DFT results

At the PET-MAD-S 1.6 (machine-learned potential) level, rhombohedral Al<sub>2</sub>Ga<sub>2</sub>InSb<sub>5</sub> [R3m] shows a single-crystal elastic constant C44 of 22.54 GPa, a ν<sub>VRH</sub> of 0.274, an empirically predicted hardness H<sub>V</sub> of 3.827 GPa, a longitudinal sound velocity v<sub>l</sub> (polycrystalline) of 4.030 km/s, a polycrystalline transverse sound velocity of 2.248 km/s and a Debye characteristic temperature from elastic data of 238.8 K.

At the PET-MAD-S 1.6 (machine-learned potential) level, trigonal CdZnSeTe [P3m1] shows a single-crystal elastic constant C44 of 13.31 GPa, a ν<sub>VRH</sub> of 0.328, a longitudinal sound velocity v<sub>l</sub> (polycrystalline) of 3.574 km/s, a polycrystalline transverse sound velocity of 1.807 km/s and a Debye characteristic temperature from elastic data of 197.1 K.

At the MACE-MPA-0 (machine-learned potential) level, wurtzite ZnSe [P6<sub>3</sub>mc] shows a single-crystal elastic constant C44 of 22.21 GPa, a ν<sub>VRH</sub> of 0.308, a longitudinal sound velocity v<sub>l</sub> (polycrystalline) of 4.306 km/s, a polycrystalline transverse sound velocity of 2.269 km/s and a Debye characteristic temperature from elastic data of 262.5 K. Experimentally, ZnSe (F-43m) has a longitudinal speed of sound of 4.58 km/s, a transverse speed of sound of 2.46 km/s and a Debye temperature of 273 K. Experimentally, ZnSe (zinc blende, F-43m) has a Poisson's ratio of 0.28.

According to PET-MAD-S 1.6 (machine-learned potential), Mo3Si5C8 [P3m1] has a single-crystal elastic constant C44 of 82.41 GPa, a ν<sub>VRH</sub> of 0.277, a longitudinal sound velocity v<sub>l</sub> (polycrystalline) of 8.599 km/s, a polycrystalline transverse sound velocity of 4.773 km/s and a Debye characteristic temperature from elastic data of 706.5 K.

According to DFT-PBE, tetragonal Ga<sub>2</sub>PSb [P-4m2] (fixed In<sub>2</sub>PSb cell) (remark: doubtful) has a single-crystal elastic constant C44 of 25.10 GPa, a ν<sub>VRH</sub> of 0.008, a longitudinal sound velocity v<sub>l</sub> (polycrystalline) of 3.514 km/s, a polycrystalline transverse sound velocity of 2.476 km/s and a Debye characteristic temperature from elastic data of 253.9 K.

At the SevenNet-l3i5 (machine-learned potential) level, rhombohedral SnZrHf<sub>2</sub>S<sub>8</sub> [R3m] shows a single-crystal elastic constant C44 of 26.44 GPa, a ν<sub>VRH</sub> of 0.335, a longitudinal sound velocity v<sub>l</sub> (polycrystalline) of 4.185 km/s, a polycrystalline transverse sound velocity of 2.087 km/s and a Debye characteristic temperature from elastic data of 252.4 K.

According to PET-MAD-S 1.6+D3(BJ) (machine-learned potential), S [P3121] has a single-crystal elastic constant C44 of 7.91 GPa and a ν<sub>VRH</sub> of 0.286. Experiment gives S (amorphous, glassy) a Poisson's ratio of 0.379 (273 K).

According to PET-OMat-S (machine-learned potential), rhombohedral CoIrSi<sub>4</sub> [R-3m] has a single-crystal elastic constant C44 of 62.76 GPa, a ν<sub>VRH</sub> of 0.373, a longitudinal sound velocity v<sub>l</sub> (polycrystalline) of 5.698 km/s, a polycrystalline transverse sound velocity of 2.562 km/s and a Debye characteristic temperature from elastic data of 354.8 K.

At the DFT-PBE level, cubic Ru<sub>3</sub>Ta [Pm-3m] shows a single-crystal elastic constant C44 of 177.8 GPa, a ν<sub>VRH</sub> of 0.298, a longitudinal sound velocity v<sub>l</sub> (polycrystalline) of 5.864 km/s, a polycrystalline transverse sound velocity of 3.143 km/s and a Debye characteristic temperature from elastic data of 425.3 K.

According to MACE-MPA-0 (machine-learned potential), hexagonal Fe<sub>4</sub>MnV [P-6m2] has a single-crystal elastic constant C44 of 61.37 GPa.

At the r²SCAN+D3(BJ) level, β-PbLi [Pm-3m] shows a single-crystal elastic constant C44 of 18.58 GPa, a ν<sub>VRH</sub> of 0.347, a longitudinal sound velocity v<sub>l</sub> (polycrystalline) of 2.620 km/s, a polycrystalline transverse sound velocity of 1.268 km/s and a Debye characteristic temperature from elastic data of 152.6 K.

According to PET-OMAD-S (machine-learned potential), tetragonal TaNbC<sub>2</sub> [P4/mmm] has a single-crystal elastic constant C44 of 100.3 GPa, a ν<sub>VRH</sub> of 0.289, a longitudinal sound velocity v<sub>l</sub> (polycrystalline) of 6.525 km/s, a polycrystalline transverse sound velocity of 3.556 km/s and a Debye characteristic temperature from elastic data of 531.3 K.

At the PET-OMat-S (machine-learned potential) level, CoPdSi4 [P4/mmm] shows a single-crystal elastic constant C44 of 48.06 GPa.

According to DFT-PBEsol, 3C-SiC has a single-crystal elastic constant C44 of 243.6 GPa, a ν<sub>VRH</sub> of 0.171, an empirically predicted hardness H<sub>V</sub> of 28.26 GPa, a longitudinal sound velocity v<sub>l</sub> (polycrystalline) of 12.10 km/s, a polycrystalline transverse sound velocity of 7.623 km/s and a Debye characteristic temperature from elastic data of 1147 K. Experiment gives it a C44 of 256 GPa (cubic), a Poisson's ratio of 0.19 (β), a Vickers hardness of 2500 kgf/mm² (β, pressureless-sintered dense commercial ceramic), a longitudinal speed of sound of 11.2 km/s (cubic) and a Debye temperature of 1200 K (3C). Experiment gives SiC (phase not stated) a transverse speed of sound of 7.54 km/s (ceramic, armour-grade tile, density 3.152 g/cm3, ultrasonic).

At the MACE-MPA-0 (machine-learned potential) level, tetragonal SnHg<sub>2</sub>Se<sub>2</sub>Te [I4/mmm] shows a single-crystal elastic constant C44 of 15.21 GPa.

According to PET-MAD-S 1.6 (machine-learned potential), trigonal SnGe<sub>7</sub>Pb<sub>4</sub> [P3m1] has a single-crystal elastic constant C44 of 18.71 GPa.

At the SevenNet-0 (machine-learned potential) level, NiPtCo [P3m1] (remark: not the ground state) shows a single-crystal elastic constant C44 of 67.85 GPa, an ω<sub>max</sub>(Γ) of the simulation cell of 288.7 cm⁻¹, a ν<sub>VRH</sub> of 0.360, a longitudinal sound velocity v<sub>l</sub> (polycrystalline) of 5.050 km/s, a polycrystalline transverse sound velocity of 2.362 km/s and a Debye characteristic temperature from elastic data of 339.1 K.

According to PET-OMat-S (machine-learned potential), rhombohedral InNi<sub>4</sub>Mn<sub>2</sub>Sb [R-3m] has a single-crystal elastic constant C44 of 28.05 GPa.

According to rVV10, rhombohedral GaInSe<sub>2</sub> [R3m] has a single-crystal elastic constant C44 of 10.34 GPa and a ν<sub>VRH</sub> of 0.270.

According to PET-OMat-S (machine-learned potential), tetragonal PbSiGe<sub>2</sub> [P-4m2] has a single-crystal elastic constant C44 of 32.64 GPa.

At the SevenNet-0 (machine-learned potential) level, tetragonal PtPd [P4/mmm] (fixed NiPt cell) shows a single-crystal elastic constant C44 of 227.4 GPa, a ν<sub>VRH</sub> of 0.410, a longitudinal sound velocity v<sub>l</sub> (polycrystalline) of 5.677 km/s, a polycrystalline transverse sound velocity of 2.214 km/s and a Debye characteristic temperature from elastic data of 314.7 K.

According to SevenNet-l3i5 (machine-learned potential), Cu2ScGaO4 [P-3m1] has a single-crystal elastic constant C44 of 24.88 GPa, a ν<sub>VRH</sub> of 0.353, a longitudinal sound velocity v<sub>l</sub> (polycrystalline) of 6.322 km/s, a polycrystalline transverse sound velocity of 3.010 km/s and a Debye characteristic temperature from elastic data of 438.1 K.

At the DFT-PBEsol level, TiN [Fm-3m] (on the lattice of ZrN) shows a single-crystal elastic constant C44 of 127.8 GPa, a ν<sub>VRH</sub> of 0.129, a longitudinal sound velocity v<sub>l</sub> (polycrystalline) of 6.836 km/s, a polycrystalline transverse sound velocity of 4.463 km/s and a Debye characteristic temperature from elastic data of 639.5 K. Measurements on unstrained TiN (cubic, Fm-3m) find a Poisson's ratio of 0.19. Measurements on unstrained TiN (rock-salt (B1), Fm-3m) find a Debye temperature of 636 K.

According to rev-vdW-DF2, cubic Cd<sub>2</sub>PdLi [Fm-3m] (under 5 GPa) has a single-crystal elastic constant C44 of 60.38 GPa and a ν<sub>VRH</sub> of 0.381.

According to PET-MAD-S 1.6 (machine-learned potential), hexagonal AuPt [P-6m2] has a single-crystal elastic constant C44 of 13.10 GPa and a ν<sub>VRH</sub> of 0.412.

At the SevenNet-0 (machine-learned potential) level, YAgOS [R3m] shows a single-crystal elastic constant C44 of 13.74 GPa, a ν<sub>VRH</sub> of 0.385, a longitudinal sound velocity v<sub>l</sub> (polycrystalline) of 4.090 km/s, a polycrystalline transverse sound velocity of 1.768 km/s and a Debye characteristic temperature from elastic data of 228.7 K.

According to optB88-vdW, delta-NbN has a single-crystal elastic constant C44 of 74.84 GPa, a ν<sub>VRH</sub> of 0.318, a longitudinal sound velocity v<sub>l</sub> (polycrystalline) of 7.666 km/s, a polycrystalline transverse sound velocity of 3.959 km/s and a Debye characteristic temperature from elastic data of 594.0 K. Experiment gives it a C44 of 117 GPa (295 K, neutron scattering), a Poisson's ratio of 0.26 (sound velocity) and a Debye temperature of 363 K (calorimetric, heat capacity). Experiment gives NbN (hexagonal epsilon-NbN, P63/mmc) a longitudinal speed of sound of 8.77 km/s (ceramic, 300 K, ultrasonic interferometry) and a transverse speed of sound of 4.91 km/s (ceramic, 300 K, ultrasonic interferometry).

At the PET-OMAD-S (machine-learned potential) level, trigonal Sn<sub>2</sub>SbAuS<sub>5</sub> [P3m1] shows a single-crystal elastic constant C44 of 6.53 GPa.

At the optB88-vdW level, fcc Ir [Fm-3m] shows a single-crystal elastic constant C44 of 243.9 GPa. Experiment gives it a C44 of 256 GPa (single crystal, 300 K).

At the DFT (LDA) level, BaCaSn2O6 [P4/mmm] shows a single-crystal elastic constant C44 of 73.53 GPa, a ν<sub>VRH</sub> of 0.271, a longitudinal sound velocity v<sub>l</sub> (polycrystalline) of 6.737 km/s, a polycrystalline transverse sound velocity of 3.773 km/s and a Debye characteristic temperature from elastic data of 528.9 K.

According to SevenNet-l3i5 (machine-learned potential), trigonal Cd<sub>4</sub>S<sub>3</sub>Se [P3m1] has a single-crystal elastic constant C44 of 13.24 GPa, a ν<sub>VRH</sub> of 0.365, a longitudinal sound velocity v<sub>l</sub> (polycrystalline) of 3.869 km/s, a polycrystalline transverse sound velocity of 1.781 km/s and a Debye characteristic temperature from elastic data of 198.8 K.

At the EAM (force field) level, rhombohedral CuCo [R-3m] shows a single-crystal elastic constant C44 of 51.60 GPa, a ν<sub>VRH</sub> of 0.310, a longitudinal sound velocity v<sub>l</sub> (polycrystalline) of 4.997 km/s, a polycrystalline transverse sound velocity of 2.623 km/s and a Debye characteristic temperature from elastic data of 387.6 K.